Simulation summary

HFeSe₂ (Pnnm), +2.4% isotropic strain within the (001) plane by PET-OMat-S (machine-learned potential) => volume per atom 15 Å3/atom
cadmium pyrovanadate (Fd-3m) by DFT-PBEsol => volume per atom 11 Å3/atom [measured: Cd2V2O7 (P-1): volume = 12.79 Å³/atom (296 K, diffraction)]
CoAsP (P2₁), -1.2% isotropic strain within the (001) plane by PET-OMat-S (machine-learned potential) => volume per atom 14 Å3/atom
ZnSe (P63/mmc) by PET-OMAD-S+D3(BJ) (machine-learned potential) => volume per atom 18 Å3/atom [measured: ZnSe (F-43m): volume = 22.76 Å³/atom (diffraction)]
Co₃Ru₃MoTa (Pm) by SevenNet-l3i5 (machine-learned potential) => volume per atom 13 Å3/atom
VBGe₂ (R3m) by PET-MAD-S 1.6 (machine-learned potential) => volume per atom 14 Å3/atom
K2NiF4-type RuBa₂O₄ (I4/mmm), under uniaxial strain of -2% in the [100] direction by DFT-PBEsol => volume per atom 15 Å3/atom
TaNaS₃ (R3m), pressure: 2 GPa by MACE-MPA-0 (machine-learned potential) => volume per atom 22 Å3/atom
Li₂H₂SeO₅ (P2₁) by DFT-PBEsol => volume per atom 11 Å3/atom [measured: volume = 11.30 Å³/atom (293 K, diffraction)]
titanium aluminide (P-6m2), +1% isotropic strain within the (0001) plane by MEAM (force field) => volume per atom 17 Å3/atom
ordered PbZr₀.₅Ti₀.₅O₃ (Pmm2) by SevenNet-0 (machine-learned potential) => volume per atom 14 Å3/atom
PtSr₂O₂S₂ (Imm2), under uniaxial strain of -1% in the [001] direction by DFT-PBE => volume per atom 19 Å3/atom
alpha-zirconium monosilicide (Pnma), +1.5% isotropic strain within the (001) plane by DFT-PBEsol => volume per atom 18 Å3/atom [measured: unstrained ZrSi (Pnma): volume = 17.41 Å³/atom (diffraction)]
Al₃In₂NP₄ (Cm), +1% isotropic strain within the (010) plane by DFT-PBEsol => volume per atom 20 Å3/atom
RuNb (R-3m) by PET-MAD-S 1.6 (machine-learned potential) (remark: doubtful: it relaxed to a cell whose proportions differ from the given one's by over 8%) => volume per atom 16 Å3/atom [measured: RuNb (P4/mmm): volume = 15.88 Å³/atom (diffraction)]
PbTiO3 (I4/mcm) by PET-OMAD-S (machine-learned potential) => volume per atom 12 Å3/atom [measured: PbTiO3 (P4mm): volume = 12.66 Å³/atom (90 K, diffraction)]
ordered Hf₀.₅Zr₀.₅O₂ (P-4m2), +3% isotropic strain within the (100) plane by DFT-PBEsol => volume per atom 11 Å3/atom
delta-hafnium nitride by vdW-DF-cx => volume per atom 12 Å3/atom [measured: volume = 11.53 Å³/atom (diffraction)]
YGaN2 (P3m1) by DFT-PBE => volume per atom 15 Å3/atom
SnCSi₂O₈ (C2), pressure: 4 GPa by SevenNet-l3i5 (machine-learned potential) => volume per atom 12 Å3/atom
Hg₃Cd₂MgSe₆ (P3m1) by DFT (r2SCAN) => volume per atom 29 Å3/atom
AlGa₂BAs₄ (Pm) by DFT-PBE => volume per atom 21 Å3/atom
La2CoSnO6 (Fm-3m) by CHGNet 0.3.0 (machine-learned potential) => volume per atom 13 Å3/atom
sodium cobalt oxide (Pmmn) by MACE-MPA-0 (machine-learned potential) (remark: doubtful: it relaxed to a cell whose proportions differ from the given one's by over 8%) => volume per atom 11 Å3/atom